First-principles data

rocksalt NbC [Fm$\bar{3}$m, #225], under 6 GPa pressure; DFT-r2SCAN; density of states within about 0.2 eV of the Fermi energy: 0.346 states/eV per atom; Fermi velocity averaged over the Fermi surface: 8.586 10⁵ m/s; polarization-averaged intraband plasma energy: 7.777 eV; ρ × λ (directional average): 7.068 10⁻¹⁶ Ω m²
δ′-NbN [P6$_3$/mmc, #194], +2% equibiaxial strain in (0001), other strain components zero; DFT-r2SCAN; density of states within about 0.2 eV of the Fermi energy: 0.194 states/eV per atom; Fermi velocity averaged over the Fermi surface: 4.512 10⁵ m/s; polarization-averaged intraband plasma energy: 3.152 eV; intraband plasma frequency ω$_p$ (E ∥ ab): 2.940 eV; c-axis unscreened plasma energy: 3.539 eV; ρ × λ (directional average): 23.91 10⁻¹⁶ Ω m²; vs experiment: NbN (Fm-3m): plasma energy = 8.89 eV (film, Drude-Lorentz fit to a published dielectric function), plasma energy = 7.17 eV (film, 295 K, Drude-Lorentz fit to published optical spectra)
W$_3$Ag [Pm$\bar{3}$m, #221]; DFT-PBE; density of states within about 0.2 eV of the Fermi energy: 0.573 states/eV per atom; Fermi velocity averaged over the Fermi surface: 6.106 10⁵ m/s
half-Heusler MgPtSb [F$\bar{4}$3m, #216]; DFT (LDA); density of states within about 0.2 eV of the Fermi energy: 0.400 states/eV per atom; Fermi velocity averaged over the Fermi surface: 8.181 10⁵ m/s
ZrTi$_2$N$_3$ [P$\bar{3}$m1, #164]; DFT-r2SCAN; density of states within about 0.2 eV of the Fermi energy: 0.358 states/eV per atom
Nb2C [P-3m1], at 12 GPa; DFT (LDA); density of states within about 0.2 eV of the Fermi energy: 0.520 states/eV per atom; Fermi velocity averaged over the Fermi surface: 3.258 10⁵ m/s
CaRu2P2 [I4/mmm], on the lattice of CaNi2P2; DFT-r2SCAN; density of states within about 0.2 eV of the Fermi energy: 0.284 states/eV per atom; polarization-averaged intraband plasma energy: 4.776 eV; intraband plasma frequency ω$_p$ (E ∥ ab): 4.413 eV; c-axis unscreened plasma energy: 5.428 eV; ρ × λ (directional average): 14.77 10⁻¹⁶ Ω m²; ρλ perpendicular to the c-axis: 17.25 10⁻¹⁶ Ω m²
gamma-VH2 [Fm-3m]; revPBE; density of states within about 0.2 eV of the Fermi energy: 0.508 states/eV per atom; Fermi velocity averaged over the Fermi surface: 3.254 10⁵ m/s